According to LDA, Co substituting for Pd in a sheet of FePd2O6 (1 in 8) has a density of states within about 0.4 eV of the Fermi level of 0.433 states/eV per atom, a spin polarisation near the Fermi level of -90.07 %, a net spin moment of the cell of 9.011 μB and a largest spin moment on one atom of 1.774 μB.
At the PET-MAD-S 1.6 (machine-learned potential) level, a (110) slab of MnP-type zirconium monotelluride (6.7-Å-thick slab) (remark: doubtful: the cells may differ in a second way, such as a distortion that only some of them made, so their differences needn't come from the stated change) shows a surface energy of 1.07 J/m2.
At the MACE-MPA-0 (machine-learned potential) level, Al3IrMg2 in P6_3/mmc (remark: without LO-TO splitting) shows a top optical phonon of 430 cm-1.
At the HSE06 level, Y2Pd6P3 in P31m shows a density of states within about 0.4 eV of the Fermi level of 0.360 states/eV per atom.
At the HSE12 level, a (11-20) slab of lutetium oxyselenide in P-3m1 (3.7-Å-thick slab) shows a theoretical band gap of 3.47 eV.
According to PBEsol, a Mg atom occupying a Pd lattice site (Mg(Pd)) (4-fold site) in dipalladium silicide in P31m (1 in every 18 substituted) has a substitution energy of 1.11 eV.
At the LDA level, a neutral missing Si atom (v(Si)) (site 3 of 8) in Sn3GeSi8 in P3m1 (relative to the pure elements, supercell of 48 atoms) (remark: doubtful: it includes the strain energy of another functional's geometry) shows a defect formation energy of 1.69 eV.
According to r2SCAN, Al2Cu4Rh4Nb5Ti in Fmm2 has a mean distance from Nb to its 4 nearest neighbours of 2.649 Å.
At the HSE12s level, the (001) surface of Ni8SnAs2 in P-1 (6.0 Å film) shows a work function of 4.89 eV.
At the HISS level, Cu2Y2Te in P-6m2 shows a density of states within about 0.4 eV of the Fermi level of 0.454 states/eV per atom.
At the r2SCAN level, a Ti atom occupying a Mn lattice site (Ti(Mn)) in Ga2Co2Ir2FeMn in P-4m2 (1 in every 4 substituted) shows a lattice constant a of 4.184 Å, a lattice constant c of 5.901 Å, a mean distance from the doped site to its 8 nearest neighbours of 2.573 Å and a change in volume per atom of 0.669 %.
At the r2SCAN+D3(BJ) level, orpiment (As2S3) in P21/c shows a lattice constant a of 4.290 Å, a lattice constant b of 9.624 Å, a lattice constant c of 12.18 Å and a β of the conventional cell of 110.1 °. In experiments on it, a = 4.22, b = 9.57, c = 11.46 Å (monoclinic layered orpiment, powder XRD, on the paper's own axes).